According to r²SCAN, Ti6NH (space group P-31c) has a V/N of 13.5 Å³/atom. At the r²SCAN+rVV10 level, Al5BiP4 (space group R-3m) (spin-paired calculation) shows a V/N of 22.9 Å³/atom. At the r²SCAN+rVV10 level, Be2CON2 (space group P6_3/mmc) shows a V/N of 8.8 Å³/atom. According to r²SCAN, Ge3O5 (space group P2_1/c) has a V/N of 10.6 Å³/atom. At the r²SCAN+rVV10 level, PtGeBr4 (space group P-1) shows a V/N of 31.3 Å³/atom. According to r²SCANh, LaCoO3 (lanthanum cobaltite) (space group P-1) has a V/N of 11.3 Å³/atom. Experimentally, LaCoO3 (Pm-3m) has a volume of 11.15 Å³/atom (diffraction). At the r²SCAN+U+rVV10 level, TiMoF8 (space group P-3) shows a V/N of 14.8 Å³/atom. At the B3LYP level, Ca3YAlTi3O12 (space group P1) shows a V/N of 11.1 Å³/atom.